{"formula": "PtSn2Se6", "sg": "R-3, rhombohedral", "xc": "rVV10", "theoretical band gap E_g [eV]": 0.20}
{"formula": "InGaO3", "sg": "Cmc2_1, orthorhombic", "case": "+1.5% [100] uniaxial strain", "xc": "RS-DDH", "theoretical min. direct gap [eV]": 4.046, "observed": "unstrained InGaO3 (β-Ga2O3 type, C2/m): band gap 3.3 eV (approximate)"}
{"formula": "B1 ScS", "xc": "DFT-PBEsol", "cell volume per atom [Å^3/atom]": 17.0, "observed": "volume 17.23 Å³/atom (diffraction)"}
{"formula": "InAl2PAs2", "sg": "I-4m2", "xc": "DFT-PBEsol", "polycrystalline shear wave velocity [km/s]": 2.954, "Debye temperature from elastic constants [K]": 341.6}
{"formula": "KLiTlTaSe4", "sg": "I222, orthorhombic", "xc": "PET-OMAD-S+D3(BJ) (machine-learned potential)", "remark": "without LO-TO splitting", "highest Γ-point phonon frequency [1/cm]": 335}
{"formula": "ordered Cd0.6Zn0.4S0.8Te0.2", "sg": "R3m, rhombohedral", "xc": "DFT-HSE06", "E_form [eV/atom]": -0.77}
{"formula": "TaN", "sg": "P-62m", "case": "+1.6% biaxial strain in the (0001) plane, other dimensions held", "xc": "DFT-HSE06", "theoretical band gap E_g [eV]": 0.00, "observed": "unstrained TaN (ε, hexagonal, P-62m): band gap 0 eV (a metal, no gap)"}
{"formula": "ordered GaP0.2As0.6Sb0.2", "sg": "R3m, rhombohedral", "xc": "r2SCAN+D3(BJ)-ATM", "theoretical min. direct gap [eV]": 0.165}